Calculated properties

Calculations on intermetallic TiNbCu<sub>6</sub> [Pmm2] with PET-OMAD-S (machine-learned potential) yield a heat of formation of -0.02 eV atom⁻¹. Calculations on the hafnium titanium tantalum nitride HfTi<sub>2</sub>Ta<sub>3</sub>N<sub>6</sub> [Pmm2] ([001] axis strained uniaxially by -0.75%) with DFT (r2SCAN) yield a density of electronic states g(E) within roughly 0.4 eV on either side of the Fermi level of 0.384 states/eV per atom, a strain energy per atom of 0.574 meV/atom and a σ (uniaxial, tension positive) of -2.618 GPa. In the lab, Sr (Fm-3m) shows a volume of 56.32 Å³/atom (diffraction). With DFT (PBEsol), we obtain for fcc strontium a cell volume per atom of 52.0 A^3/atom. Calculations on the hafnium nickel germanide HfNiGe [F-43m] with WC yield a hole effective mass (harmonic mean over directions) of 0.533 m_e. With DFT (PBEsol), we obtain for the hafnium niobium carbide HfNbC<sub>2</sub> [P4/mmm] (under biaxial strain of +3% in the (001) plane) a lowest zone-center optical phonon frequency (negative if imaginary) of 175.3 cm^-1. Calculations on gallium(III) nitride (GaN) (under biaxial strain of +1.5% in the (11-20) plane) with PBE+D3 yield a lowest zone-center optical phonon frequency (negative if imaginary) of 125.8 cm^-1. Calculations on YScGaN3 [P3m1] with PET-OMat-S (machine-learned potential) (remark: without LO-TO splitting) yield a maximum zone-center phonon frequency (no LO-TO splitting) of 599 cm^-1. Calculations on intermetallic HfZr<sub>2</sub>Cr [Pmmm] (under biaxial strain of -1% in the (010) plane) with DFT (PBEsol) yield a longest Cr–neighbour distance in the first coordination sphere of 3.414 angstrom and an ε<sub>zz</sub> (z normal to the (010) plane) of 1.060 %. With DFT (PBEsol), we obtain for PtSTe [F-43m] a Hill-averaged Poisson ratio of 0.293, a speed of sound (longitudinal, polycrystalline) of 3.088 km s⁻¹, a transverse acoustic velocity v<sub>T</sub> in polycrystalline form of 1.670 km s⁻¹ and a Debye temperature Θ<sub>D</sub> from the average sound velocity of 190.5 K. With GW (G₀W₀@PBE), we obtain for InScSe<sub>2</sub>Te [R3m] a calculated minimum vertical band gap of 1.357 eV. With PET-OMAD-S (machine-learned potential), we obtain for Zn<sub>2</sub>Cd<sub>4</sub>S<sub>3</sub>Se<sub>3</sub> [P3m1] a bulk modulus K of 58 GPa. Calculations on cubic perovskite rubidium lead tribromide with BLYP yield a hole effective mass (harmonic mean over directions) of 0.168 m_e. As measured, ScN (Fm-3m) has a volume of 10.94 Å³/atom (diffraction). With DFT (PBE), we obtain for zinc-blende ScN [F-43m] a cell volume per atom of 14.6 A^3/atom. As measured, unstrained TaNO (C2/m) has a volume of 13.51 Å³/atom (diffraction). Calculations on TaNO [C2/m] (-0.5% uniaxial strain along [010]) with SevenNet-0 (machine-learned potential) yield a cell volume per atom of 13.7 A^3/atom. Calculations on trigonal Hf2SSeTe2 [No. 156] (P3m1-ordered, unlike-pair fraction 30%) with PET-OMat-S (machine-learned potential) (remark: doubtful: it includes the strain energy of another functional's geometry) yield a total energy minus that of the P3m1 configuration in which 20% of pairs are unlike of 8.184 meV/atom. When Cu (Fm-3m) is measured, the volume is 11.49 Å³/atom (180 K, diffraction). Calculations on copper (Cu) with RPBE yield a cell volume per atom of 12.4 A^3/atom. Calculations on Na3OCl [Pm-3m] (-2% biaxial strain in the (111) plane) with DFT (PBEsol) yield a static relative permittivity of 14.6. With PET-OMAD-S+D3(BJ) (machine-learned potential), we obtain for the yttrium scandium nitride YSc<sub>2</sub>N<sub>3</sub> [P-3m1] ([1-100] axis strained uniaxially by +0.8%) a lowest zone-center optical phonon frequency (negative if imaginary) of 157.2 cm^-1. Measurements on unstrained Pd2Si (P-62m) find a volume of 13.94 Å³/atom (diffraction). Calculations on Pd2Si [Fm-3m] (+1.5% biaxial strain in the (001) plane) with BLYP yield a cell volume per atom of 16.8 A^3/atom. Experiment gives unstrained MoB (α, I41/amd) a band gap of 0 eV (metallic, no gap). Calculations on molybdenum monoboride (MoB) [I4<sub>1</sub>/amd] (under biaxial strain of -0.8% in the (001) plane) with DFT (PBE) yield a calculated E<sub>g</sub> of 0.00 eV. Calculations on titanium mononitride (TiN) with LDA (VWN) (remark: doubtful) yield an average Fermi velocity of 7.292 10⁵ m/s. With DFT (PBE), we obtain for MgNaHBr<sub>2</sub> [Pmmm] (2 GPa) a calculated minimum vertical band gap of 4.165 eV. Calculations on Fe3IrPtNi [P4mm] with DFT (r2SCAN) (remark: not the ground state; doubtful: it includes the strain energy of another functional's geometry) yield a heat of formation of -0.10 eV atom⁻¹. With MACE-MPA-0 (machine-learned potential), we obtain for a sheet of Mo3S4Te2 (-0.8% uniaxial strain along a shortest lattice vector) a strain energy per atom of 0.684 meV/atom and a 2D uniaxial stress σ (positive in tension) of -0.883 N/m.